DFT results

Task: estimate the r2SCAN+rVV10 result for an ultrathin sheet of Se1 Te1 V1.
Answer: net magnetization 0.33 μB per atom

Task: estimate the HSEsol result for orthorhombic Mg3 O7 Ti2 [#36].
Answer: calculated E<sub>g</sub>^dir 4.426 eV

Q: What does PBEsol give for tetragonal ordered PbZr<sub>0.5</sub>Ti<sub>0.5</sub>O<sub>3</sub> [#107] (under biaxial strain of +1% in the (001) plane)?
A: The hole effective mass m<sub>h</sub>* harmonically averaged over directions is 0.512 m0, the strain energy is 1.790 meV per atom and the average in-plane stress (σ<sub>xx</sub> + σ<sub>yy</sub>)/2 (tensile > 0) is 2.317 GPa.

Q: What does MACE-MPA-0+D3(BJ) (machine-learned potential) give for tetragonal In2 Lu1 O6 Y1 [#121]?
A: The volume is 13.2 Å3/atom.

Q: What does PW91 give for cubic Na1 Sn3 [#221] (uniaxial strain ∥ [001]: +1.2%) (remark: doubtful)?
A: The average electron speed at the Fermi level is 7.006 10⁵ m/s.

Q: What does r²SCAN give for beta-InGaO<sub>3</sub>?
A: The calculated bandgap is 1.86 eV.
Measurements on it find a band gap of 3.3 eV (β-Ga2O3 type, approximate).

Q: What does PBEsol give for tetragonal Na5 Ni1 O2 S1 [#123]?
A: The lattice parameter a is 4.555 Å, the unit-cell edge length c is 7.993 Å, the crystal density is 2.380 g/cm3 and the average distance from each atom to its closest neighbor is 2.187 Å.
When Na5 Ni1 O2 S1 (P4/mmm) is measured, a = 4.582, c = 8.141 Å (diffraction).

Q: What does revTPSS give for Sr3AsSb [Pm-3m] (at 1.5 GPa)?
A: The volume is 37.8 Å3/atom.

Task: estimate the PBEsol result for orthorhombic ordered Hf<sub>0.25</sub>Zr<sub>0.75</sub>O<sub>2</sub> [#25] (uniaxial strain ∥ [010]: -1.6%).
Answer: CBM effective mass 0.80 m0

Task: estimate the PBE result for tetragonal ordered Ta<sub>0.5</sub>Nb<sub>0.5</sub>Ru<sub>3</sub> [#123].
Answer: calculated bandgap 0.00 eV

Q: What does PBE give for bcc iron?
A: The lattice parameter a is 2.831 Å, the crystal density is 8.175 g/cm3 and the average distance from each atom to its closest neighbor is 2.452 Å.
When it is measured, a = 2.87 Å (approximate) and the density is 7.86 g/cm³ (α (bcc)).

Q: What does PBE give for tetragonal Ba2 F2 Mn2 O1 Se2 [#139] (spins antiparallel between neighbouring (101) planes)?
A: The volume is 20.3 Å3/atom.